First-principles data

the (01-15) B2CTh surface (#166) was studied in r2SCAN meta-GGA, where its surface formation energy equals 1.96 J/m².

Within r²SCAN+rVV10, inverse spinel magnesium thioindate (#74) is found to have a magnetic moment of 0.00 μB per atom.

Within r2SCAN meta-GGA, CeLaN2 (#166) is found to have an atomic volume of 17.4 A^3/atom.

Ba6Pd24RhY6Zn8 (#221) was studied in r2SCAN meta-GGA, where its magnetic moment equals 0.00 μB per atom.

the (100) Ca7F48GeTe8 surface (#44) was studied in r2SCAN meta-GGA (remark: perhaps lowered by a distortion), where its surface formation energy equals 0.32 J/m².

Within r2SCAN meta-GGA, the (110) iridium diarsenide surface (#43) is found to have a surface formation energy of 1.62 J/m².

MgMoNaO6Sc (#5) (element: O) was studied in r2SCAN meta-GGA, where its formation energy of a surface O vacancy equals 4.20 eV.

AlAs2Cs3Li2Te (#67) was studied in HSE06 hybrid DFT, where its calculated direct gap E_g^dir equals 2.33 eV and its calculated band-gap energy (incl. SOC) equals 2.12 eV.

the (11-20) samarium triformate surface (#160) was studied in r²SCAN+rVV10 (remark: 4f levels left out), where its electron affinity χ from a semilocal functional equals 2.23 eV and its E_vac − E_VBM (semilocal DFT) equals 6.84 eV.

Within r²SCAN+U, Ca2Mn2NaO12V3 (#142) is found to have a crystal density of 3.77 g/cm3 and a signed distance to the hull of all other phases (positive above) of -23 meV atom⁻¹. When Ca2Mn2NaO12V3 (garnet, Ia-3d) is measured, the density is 3.736 g/cm³ (X-ray density).

Bi2CdS4 (#12) was studied in DD-r²SCANH with spin-orbit coupling, where its calculated energy band gap equals 1.60 eV.

magnesium aluminium oxide (#160) was studied in r2SCAN meta-GGA, where its atomic volume equals 9.5 A^3/atom. In the lab, MgAl2O4 (Fd-3m) shows a volume of 9.42 Å³/atom (diffraction).

β′-molybdic oxide was studied in r2SCAN meta-GGA, where its magnetic moment equals 0.00 μB per atom.

Within r2SCAN meta-GGA, the (110) surface of Sr6PbGeO2 (Fm-3m) (remark: on (110), N next to Sr, H to O and Sr) is found to have a r2SCAN activation energy for dissociation of adsorbed NH3 of 0.10 eV and an energy of the NH3 dissociation transition state with the r2SCAN functional of -0.58 eV.

Within r2SCAN meta-GGA, the (001) Ag2AlHf2ScSe8 surface (#17) is found to have a valence band maximum below the vacuum level of 5.90 eV.

Cu4Pr3Sn4 (#71) was studied in r2SCAN meta-GGA, where its formation energy equals -0.58 eV per atom.

Within r²SCAN+U, Ba2MoO5 (#33) is found to have a crystal density of 6.05 g/cm3 and a signed distance to the hull of all other phases (positive above) of -34 meV atom⁻¹.

Ba6Mg19Al4 (F-43m) was studied in r2SCAN meta-GGA, where its crystal density equals 2.80 g/cm3, its signed distance to the hull of all other phases (positive above) equals 7 meV atom⁻¹, its crystal binding energy relative to isolated atoms equals 2.16 eV per atom and its density of states at the Fermi level equals 0.46 per eV per atom.

Within r2SCAN meta-GGA, LiMg3Pd8Sn4 (#221) is found to have a shear modulus of 39 GPa and an elastic modulus of 106 GPa.

Within r2SCAN meta-GGA, L21 Cu2InTi is found to have a calculated energy band gap of 0.00 eV.

the (110) Cu2SeSiTe2 surface (#36) was studied in r2SCAN meta-GGA, where its surface formation energy equals 0.28 J/m².

Within r2SCAN meta-GGA, Au6Sn5 (#15) is found to have a formation energy of -0.06 eV per atom.

the (311) LiRhRuSn surface (#216) was studied in r²SCAN+rVV10, where its surface formation energy equals 1.78 J/m².

Within r²SCAN+rVV10, B3Ca4LiN6 (#229) (face: (1 1 0)) is found to have a surface energy of the most stable (110) termination of 1.20 J/m².